DFT results

crystal & symmetry & case & lab value & functional & remark & result \\
\hline
L12 TiPt$_{3}$ & Pm-3m & Ti-site Cu (Cu$_{\mathrm{Ti}}$), 1 in 8 & - & HSE06 & doubtful & substitution energy 2.15 eV \\
SrCaPtAl & R3m & - & - & r2SCAN+SOC & - & density of states within about 0.2 eV of the Fermi level 0.736 states/eV per atom; mean Fermi velocity 4.369 10⁵ m/s \\
Be$_{3}$HgMg$_{2}$Te$_{6}$ & Cm & - & - & HSEsol & doubtful & electron effective mass 0.40 m_e \\
2H-niobium ditelluride & - & nanosheet, 2 layers & - & HSE06+D3(BJ) & - & density of states within about 0.2 eV of the Fermi level 0.793 states/eV per atom \\
GeS & P63mc & sheet, 3 layers & - & rev-vdW-DF2 & - & cleavage energy 0.49 J/m2 \\
CdSn4Te5 & I4/m & - & - & HSE06 & doubtful: it includes the strain energy of another functional's geometry & formation energy -0.29 eV/atom \\
Ca$_{5}$Ga$_{3}$ & Fmmm & Ca-site Na (Na$_{\mathrm{Ca}}$) (4-fold site), 1 in 20 & - & HSE06 & - & density of states within about 0.4 eV of the Fermi level 0.541 states/eV per atom \\
CsGaSe$_{2}$ & C2/c & Ga-site Si (Si$_{\mathrm{Ga}}$), 1 in 8 & - & r2SCAN+SOC & doubtful: it includes the strain energy of another functional's geometry & substitution energy 2.02 eV \\
(110) Pd$_{5}$Ni surface & P4/mmm & 5.8 Å film & - & r2SCAN & - & magnetic moment 0.49 μB/atom \\
RhPoBr & C2/m & nanosheet, 1 layer & - & rVV10 & - & formation energy -0.32 eV/atom \\
(110) Y$_{4}$N$_{2}$STe$_{2}$ surface & C2/m & 11.1 Å film & - & HSE06 & - & electron affinity 2.94 eV \\
CaPt$_{2}$In & P6$_{3}$/mmc & - & - & PBEsol & - & formation energy -0.70 eV/atom \\
In$_{5}$AsSb$_{4}$ & Cm & neutral H interstitial (H$_{\mathrm{i}}$), 30-atom cell & - & PBEsol & - & theoretical gap between filled and empty levels 0.000 eV \\
barium zincate & Pna2$_{1}$ & - & - & HSE06 & - & theoretical band gap 3.82 eV \\
(100) Sc$_{2}$Pd$_{2}$Ag surface & P4/mbm & 7.3 Å film & - & r2SCAN & - & mean distance to the nearest neighbour 2.714 Å; distance between the film's outermost nuclei 5.717 Å; shortest distance between two atoms 2.627 Å \\
A15 Ta$_{3}$Sn & - & Ta-site Ni (Ni$_{\mathrm{Ta}}$), 1 in 24 & - & PBEsol & - & density of states within about 0.4 eV of the Fermi level 0.837 states/eV per atom \\
(100) La$_{2}$Fe$_{2}$O$_{3}$S$_{2}$ surface & I4/mmm & 3.9 Å film & - & HSE06 & doubtful: it includes the strain energy of another functional's geometry & surface energy 0.74 J/m2 \\
calcium selenate & Cmce & O-site F (F$_{\mathrm{O}}$) (site 1 of 3), 1 in 16 & - & HSE06 & - & lattice constant a 7.257 Å; lattice constant b 14.68 Å; lattice constant c 6.529 Å; mean distance from the doped site to its nearest neighbour 2.215 Å; change in volume per atom 3.270 % \\
CoPtNi$_{6}$ & P-6m2 & neutral antisite Co on the Ni sublattice (Co$_{\mathrm{Ni}}$) (site 1 of 2), 24-atom cell, from the pure elements & - & r2SCAN & - & formation energy -0.20 eV \\
magnesium silicide & Fm-3m & Mg-site Nb (Nb$_{\mathrm{Mg}}$), 6.25% Nb & undoped Mg2Si (Fm-3m): band gap = 0.77 eV (extrapolated to 0 K) & PBEsol & - & theoretical widest gap near the Fermi level 0.208 eV; theoretical gap between filled and empty levels 0.000 eV \\
TiRu$_{4}$NiAl$_{2}$ & R-3m & neutral Ru vacancy defect (Vac$_{\mathrm{Ru}}$) (14-fold site), 32-atom cell & - & HISS & - & density of states within about 0.4 eV of the Fermi level 0.370 states/eV per atom \\
Ca4ZnCdN4 & Cmmm & - & - & vdW-DF-C09 & - & volume 16.2 Å³/atom \\
(100) LaAgO surface & P4/nmm & 10.0 Å film & - & r2SCAN & - & surface energy 0.75 J/m2 \\
(001) Ba$_{2}$SnTe$_{3}$ surface & C2/c & 9.0 Å film & - & r2SCAN & - & electron affinity 2.00 eV \\